* TlCu2NbS4 (space group Ama2): DFT-LDA (remark: doubtful) mh* (harmonic average over directions) 1.288 m_0
* B-Ta2O5, pressurized to 6 GPa: HISS computed band-gap energy 5.66 eV; vs lab value: Ta2O5 (phase not stated): band gap 4.0 eV (n-type)
* MgTi2W (space group P4/mmm): r²SCAN ρ_calc 7.101 g/cm^3, mean nearest-neighbour distance 2.779 Å, a-axis length 3.244 Å, unit-cell edge length c 6.753 Å, mean bond length between the W site and its 8 nearest neighbours 2.703 Å
* ordered KSi0.5Ge0.5H3 (space group Pm): GGA-PBEsol bulk elastic modulus 14 GPa
* In4NP2As (space group R3m), pressurized to 6 GPa: GGA-PBEsol average DOS within approximately ±0.2 eV of the Fermi level 0.083 states/eV per atom
* VPt2 (space group Cmcm): MACE-MPA-0 (machine-learned potential) formation energy from the elements -0.50 eV per atom; vs lab value: VPt2 (Immm): formation enthalpy -111.6 kJ/mol (direct synthesis calorimetry at 1473 K)
* Cs2RbTlF4 (space group P2/m): HSE12s elastic Debye temperature θD 168.0 K
* YRhAuCd (space group Pmmm): HSE formation energy from the elements -0.61 eV per atom
* fluorite-type SrCl2, (111) biaxial strain, ε∥ = +2.4%, ε⊥ = 0: GGA-PBEsol computed Eg^dir 5.374 eV; vs lab value: unstrained SrCl2 (Fm-3m): band gap 7.5 eV (Cl K and L2)
* ordered PbS0.25Se0.5Te0.25 (space group Cmmm): SevenNet-0 (machine-learned potential) formation energy from the elements -0.53 eV per atom
* Rb2TlI3 (space group Immm): DFT-LDA (remark: without LO-TO splitting) highest optical phonon frequency at Γ 102 cm-1
* BrCl (space group Cmcm), biaxial ε∥ = +1%, (100) plane: PBEsol+D4 (remark: doubtful: it relaxed to a cell whose proportions differ from the given one's by over 8%) E_strain 0.549 meV/atom, mean in-plane stress σ∥ (positive = tensile) 0.311 GPa